Calculated properties

At the DFT (PBEsol) level, NbPbS₃ (Pc, no. 7) shows an enthalpy of formation of -0.87 eV per atom.
According to G0W0 with the Bethe-Salpeter equation (from r2SCAN), K2ZnS2 (Ibam) has a theoretical optical band gap (G0W0-BSE) of 4.32 eV, a lowest zero-momentum exciton energy EX (G0W0/BSE) of 4.32 eV and a theoretical exciton binding energy included in the optical gap of 0.33 eV. As measured, K2ZnS2 (Ibam) has a band gap of 3.9 eV (powder, diffuse reflectance).
According to r2SCAN meta-GGA, WBr₂Cl₂ (P2/c, no. 13) has a V/N of 29.8 Å³/atom.
At the r2SCAN+rVV10 level, Ge₂C₈F₇ (P1, no. 1) (without spin polarization) shows an enthalpy of formation of -1.24 eV per atom.
According to r2SCAN meta-GGA, RhPdLiF₆ (P3̄1c, no. 163) has a crystal density of 5.18 g/cm³, a formation energy ΔEcp relative to the most competing phases of -17 meV/atom and an E_coh of 3.83 eV per atom.
According to r2SCAN meta-GGA, MgRuIrSb (P4/nmm) has a total magnetic moment per atom of 0.00 μB per atom.
According to r2SCAN+rVV10, InK₃Br₄ (I4/mmm, no. 139) has a crystal density of 3.27 g/cm³, a formation energy ΔEcp relative to the most competing phases of 17 meV/atom and an E_coh of 3.07 eV per atom.
According to r2SCAN meta-GGA, Na₂SiSe₃ (Cc, no. 9) has an elastic shear modulus of 9.5 GPa and a tensile modulus of 25 GPa.
At the r2SCAN meta-GGA level, ZnRh₂Ta (Fm3̄m, no. 225) shows a crystal density of 12.87 g/cm³, an E_coh of 5.68 eV per atom and a N(EF) of 0.67 per eV per atom.
According to r2SCAN meta-GGA, Cu₃BaO₄ (Cmmm, no. 65) has a crystal density of 5.45 g/cm³, a formation energy ΔEcp relative to the most competing phases of 11 meV/atom and an E_coh of 4.44 eV per atom.
At the r2SCAN meta-GGA level, Fe₃Cu₄Cs₄S₈ (I222, no. 23) shows a V/N of 23.1 Å³/atom.
According to r2SCAN meta-GGA, InAg₆Gd (Fm3̄m, no. 225) has a site magnetic moment (max.) of 7.18 μB, a magnetization of 0.00 T, an unsigned degree of spin polarisation at EF of 0.0 % and a min(E_non-FM) − EFM of -9 meV per magnetic atom.
According to r2SCAN meta-GGA, IrCoB₂ (Pmc2₁, no. 26) has a K0 of 323 GPa.
At the r2SCAN meta-GGA level, Mn₄ScCe (I4̄m2, no. 119) shows a theoretical energy gap of 0.00 eV.
At the r2SCANh level, chalcopyrite ZnSiP2 (I-42d) shows a theoretical direct band gap of 2.04 eV and a crystal density of 3.42 g/cm³. Experiment gives it a smallest direct gap of 2.96 eV (300 K, electroreflectance) and a density of 3.393 g/cm³ (chalcopyrite, single crystal, 298 K, X-ray density).
At the r2SCAN meta-GGA level, Y₂CF₂ (P3̄m1, no. 164) shows a theoretical energy gap of 1.43 eV.
At the r2SCAN meta-GGA level, LaMnPO (P4/nmm) shows a crystal density of 5.49 g/cm³ and an E_coh of 5.58 eV per atom.
At the DFT (PBEsol) level, VO₂ (vanadium dioxide) (Pbcn, no. 60) shows a total magnetic moment per atom of 0.33 μB per atom.
At the r2SCAN meta-GGA level, Co2ZrGe (P63/mmc) shows a total magnetic moment per atom of 0.00 μB per atom.
According to PBEsol+U+V (U and V by linear response), FeH₂B₂O₅ (Cm, no. 8) has a largest magnetic moment on any atom calculated with PBEsol+U+V of 3.44 μB.
At the r2SCAN+rVV10 level, Bi₂Eu₃S₆ (C2/m, no. 12) (remark: the magnetic order is undecided) shows a site magnetic moment (max.) of 6.79 μB, a magnetization of 0.00 T, an unsigned degree of spin polarisation at EF of 0.0 % and a min(E_non-FM) − EFM of -1 meV per magnetic atom.
According to r2SCAN+U, CoBa₂KO₄ (C2/c, no. 15) has a crystal density of 4.86 g/cm³ and a formation energy ΔEcp relative to the most competing phases of 44 meV/atom.
According to DFT (PBE), AlLi₈ (R3̄, no. 148) has a total magnetic moment per atom of 0.00 μB per atom.
According to r2SCAN+rVV10, GaCuKF₆ (P4̄2₁m, no. 113) has a site magnetic moment (max.) of 0.72 μB, a magnetization of 0.00 T and a min(E_non-FM) − EFM of -120 meV per magnetic atom.
According to HSE06 hybrid DFT, CmBO₃ (P2₁/m, no. 11) has a theoretical energy gap of 5.58 eV.
At the r2SCAN+U level, CrTaO₄ (chromium tantalate) (Cmmm, no. 65) shows a crystal density of 7.57 g/cm³ and a formation energy ΔEcp relative to the most competing phases of 24 meV/atom.
At the r2SCAN meta-GGA level, Al₂Au₄Sc₃ (Amm2, no. 38) shows a total magnetic moment per atom of 0.00 μB per atom.
According to r2SCAN meta-GGA, PtFe₇ (Im3̄m, no. 229) has a site magnetic moment (max.) of 2.95 μB, a magnetization of 2.33 T, an unsigned degree of spin polarisation at EF of 24 % and a min(E_non-FM) − EFM of 202 meV per magnetic atom.
At the HSE06 hybrid DFT level, Sn₂InKS₆ (C2/m, no. 12) shows a theoretical energy gap of 2.56 eV. When Sn2InKS6 (layered SnS2-derived, trigonal, R-3m) is measured, the band gap is 2.17 eV (powder, 300 K, UV-Vis diffuse reflectance).
According to HSE06 hybrid DFT, BaSrHf2O6 (Imm2) has an enthalpy of formation of -3.45 eV per atom.
According to r2SCAN+U fit to orders, Monte Carlo, CrFeF₆ (R3̄, no. 148) (transition: Curie) has a Curie temperature from energy mapping of 96 K.
At the DFT (PBE) level, Ni₃CsS₄ (P6/mmm, no. 191) shows a crystal density of 3.70 g/cm³, a formation energy ΔEcp relative to the most competing phases of -5 meV/atom, an E_coh of 4.01 eV per atom and a N(EF) of 0.97 per eV per atom.